Task: estimate the HSE result for a (001) film of Nb2Ru (about 10 Å thick).
Answer: calculated band gap 0.00 eV

Q: What does r²SCAN give for Zn2CdHg2Se2Te3 (P1)?
A: The calculated band gap is 0.45 eV.

Task: estimate the HSEsol result for MnNi2Cu (I4/mmm).
Answer: calculated band gap 0.00 eV

Q: What does HSE give for the (010) surface plane of ThTlTe₂Br (No. 11) (6.7 Å thick)?
A: The calculated band gap is 1.89 eV.

Task: estimate the LDA result for K₂Ca₂AsP (No. 99).
Answer: calculated band gap 1.35 eV

Task: estimate the HSE result for the (10-10) surface of ThNF (R-3m) (3.4 Å film).
Answer: calculated band gap 2.18 eV
Experiment gives bulk ThNF (R-3m) a band gap of 3.0 eV (approximate experimental value).

Task: estimate the LAK result for the (010) surface plane of titanium orthosilicate (TiSiO₄) (No. 14) (8.8 Å thick).
Answer: calculated band gap 2.80 eV

Task: estimate the HSE result for mu-Ta₇Ni₆.
Answer: calculated band gap 0.00 eV

Q: What does N12 give for Ca₂Ga₂O₅ (No. 46)?
A: The calculated band gap is 2.54 eV.

Q: What does HSE give for the (101̄0) surface plane of MnIr₃Al₂ (No. 164) (3.7 Å thick)?
A: The calculated band gap is 0.00 eV.

Q: What does HSE give for a (101)-cut slab of Pd₄Si (roughly 9 Å in thickness, outermost Pd sites occupied by Au)?
A: The calculated band gap is 0.00 eV.

Q: What does GGA-PBEsol give for Pd3MnS4 (P42/m)?
A: The calculated band gap is 0.00 eV.

Task: estimate the r²SCAN result for Fe₃Co₂Ga (No. 12).
Answer: calculated band gap 0.00 eV

Task: estimate the GGA-PBEsol result for Mg₃TiCo₃Rh (No. 24).
Answer: calculated band gap 0.00 eV

Task: estimate the r2SCAN+rVV10 result for a 2D sheet of ScGeSe₃ (No. 36) (2L).
Answer: calculated band gap 0.00 eV

Task: estimate the HSE result for the (010) surface plane of In₂AlSb₃ (No. 8) (8.6 Å thick).
Answer: calculated band gap 0.00 eV

Q: What does HSEsol give for CsAuH₃ (No. 139)?
A: The calculated band gap is 3.68 eV.

Task: estimate the HSE result for CdHg₂SeO₆ (No. 2).
Answer: calculated band gap 2.80 eV

Q: What does HISS+SOC give for the (010) surface plane of CdZn₃Te₄ (No. 8) (8.7 Å thick)?
A: The calculated band gap is 2.68 eV.

Q: What does r2SCAN+SOC give for the (110) surface plane of TiRuRhIn (No. 216) (6.6 Å thick)?
A: The calculated band gap is 0.00 eV.

Q: What does HSE give for the (001) surface plane of neodymium monophosphide (NdP) (No. 225) (5.8 Å thick)?
A: The calculated band gap is 0.25 eV.

Task: estimate the HSE result for the (11-20) surface of LuScO2 (R-3m) (5.2 Å film) (remark: doubtful: so small a gap may close between the k-points).
Answer: calculated band gap 0.06 eV

Task: estimate the GGA-PBEsol result for Rh₃In₄ (No. 166).
Answer: calculated band gap 0.00 eV

Task: estimate the r²SCAN result for the (100) surface plane of Pd₃AsSe (No. 12) (15.3 Å thick).
Answer: calculated band gap 0.00 eV